Simulation summary

Crystal; Space group; measured; Method; Result
ZrTa₂Os₂Ir; Cmmm, no. 65; -; r2SCAN meta-GGA; cell volume per atom 16.5 A^3/atom
InAlSnCl₆; Pna2₁, no. 33; -; r2SCAN meta-GGA; enthalpy of formation -1.39 eV per atom
TiS₃; P2₁/m, no. 11; volume 18.12 Å³/atom (293 K, diffraction); DFT (PBE); cell volume per atom 20.8 A^3/atom
LiB₂C₂; Pnnm, no. 58; -; r2SCAN meta-GGA; "calculated density 1.95 g/cm3; E_compound − E_competing phases 216 meV per atom; cohesive energy (E_coh) 5.92 eV per atom; DOS at the Fermi level 0.23 per eV per atom"
Ta₃V₂Ge₃B; P6₃/mcm, no. 193; -; DFT (PBE); enthalpy of formation -0.52 eV per atom
LaBeAl; P6̄m2, no. 187; -; r2SCAN meta-GGA; cell volume per atom 22.8 A^3/atom
PtCOCl₂; P1̄, no. 2; -; r²SCAN+rVV10; computed E_g (direct) 2.58 eV
SrBeSi; P63/mmc; -; HSE06 hybrid DFT; computed bandgap 0.00 eV
PtSe₂Br₆; P1̄, no. 2; -; r²SCAN+rVV10; magnetization M 0.00 μ_B/atom
Cs₂ZnCoO₄; Cmc2₁, no. 36; -; r2SCAN meta-GGA; enthalpy of formation -1.47 eV per atom
Gd₂PtGe; Amm2, no. 38; -; r2SCAN meta-GGA; "elastic shear modulus 40 GPa; modulus of elasticity in tension 106 GPa"
Mn2Co4GaAl; P4/mmm; -; r2SCAN meta-GGA; enthalpy of formation -0.29 eV per atom
BaPt₂Ge₂; I4/mmm, no. 139; -; r2SCAN meta-GGA; magnetization M 0.00 μ_B/atom
γ-Sr₂GeSe₄; -; volume 28.70 Å³/atom (diffraction); DFT (PBE); cell volume per atom 30.0 A^3/atom
HfTaO₃N; P2₁, no. 4; Ta0.5Hf0.5N0.5O1.5 (alloy, P21/c): smallest direct gap 2.66 eV (diffuse reflectance); HSE06 hybrid DFT; "computed E_g (direct) 4.17 eV; calculated density 10.83 g/cm3; E_compound − E_competing phases 90 meV per atom"
BaLa₂O₄; Cc, no. 9; -; HSE06 hybrid DFT; computed bandgap 5.16 eV
cubic perovskite TlMnF₃; -; -; r2SCAN meta-GGA; enthalpy of formation -2.54 eV per atom
Sc₃Co₄As₄; Immm, no. 71; -; r2SCAN meta-GGA; magnetization M 0.00 μ_B/atom
Ra₂BaTeO₆; Pc, no. 7; -; HSE06 hybrid DFT; computed bandgap 4.63 eV
MgSc₂O₄; Cmc2₁, no. 36; -; DFT (PBE); "calculated density 3.92 g/cm3; E_compound − E_competing phases 84 meV per atom; cohesive energy (E_coh) 6.39 eV per atom"
(NH₄)₂MoCl₆; I4/mmm, no. 139; -; r²SCAN+rVV10; "largest atomic magnetic moment 1.34 μ_B; μ_0M_s 0.00 T"
Cs2NiAuO4; Amm2; -; r²SCAN+U; "largest atomic magnetic moment 0.83 μ_B; μ_0M_s 0.00 T; lowest energy among non-FM spin configurations, referenced to FM -2 meV per magnetic atom"
AgTiF₆; P1̄, no. 2; -; DFT (PBE); "largest atomic magnetic moment 0.55 μ_B; μ_0M_s 0.00 T; lowest energy among non-FM spin configurations, referenced to FM -12 meV per magnetic atom"
Li4Ti4NbVF30; I41/a; -; r²SCAN+rVV10; magnetization M 0.00 μ_B/atom